DFT results

According to r²SCAN, Cr5Rh6Pt (Immm) has a largest spin moment within a sphere of 2.88 μB.
At the r2SCAN+U level, CsMn3O6 (C2/m) shows a largest spin moment within a sphere of 3.32 μB.
At the r²SCAN level, V6MoCr (Cmmm) shows a largest spin moment within a sphere of 1.62 μB.
At the r²SCAN level, VNiAu (I4mm) shows a largest spin moment within a sphere of 1.34 μB.
At the r²SCAN level, RuRh2Pt9 (P4/mmm) shows a largest spin moment within a sphere of 1.71 μB.
According to r²SCAN, Ca3CoN3 (P63/m) has a largest spin moment within a sphere of 2.22 μB.
At the r2SCAN+U level, Sr2Mn3O8 (C2/m) shows a largest spin moment within a sphere of 2.63 μB.
At the r²SCAN level, NbFe2Ni9 (P4/mmm) shows a largest spin moment within a sphere of 3.27 μB.
According to r²SCAN, Mg2Co2Ga (P4/mbm) has a largest spin moment within a sphere of 1.41 μB and a best other order less best altermagnet of -109 meV per magnetic atom.
According to r²SCAN, CrRhIr2 (Ama2) has a largest spin moment within a sphere of 2.22 μB and a best other order less best altermagnet of -26 meV per magnetic atom.
At the r²SCAN level, Ti3CrIr12 (P4/mmm) shows a largest spin moment within a sphere of 2.01 μB.
At the r²SCAN level, Sc4Pt (I4/m) shows a largest spin moment within a sphere of 0.20 μB.
According to r2SCAN+U+rVV10, Rb3KMn2Cl8 (P-3m1) has a largest spin moment within a sphere of 4.27 μB.
According to r²SCAN, UPdGa5 (P4/mmm) has a largest spin moment within a sphere of 2.19 μB. Measurements on it find an ordered moment of 0.33 μB (single crystal, for U, neutron diffraction).
At the r2SCAN+U level, Ba2CoO4 (Pnma) shows a largest spin moment within a sphere of 2.94 μB and a best other order less best altermagnet of -12 meV per magnetic atom. Measurements on Ba2CoO4 (monoclinic, P21/c) find an ordered moment of 2.69 μB (single crystal, for Co, 5 K, single-crystal neutron diffraction).
At the r²SCAN level, Rb2CuF6 (I4/mmm) shows a largest spin moment within a sphere of 0.52 μB.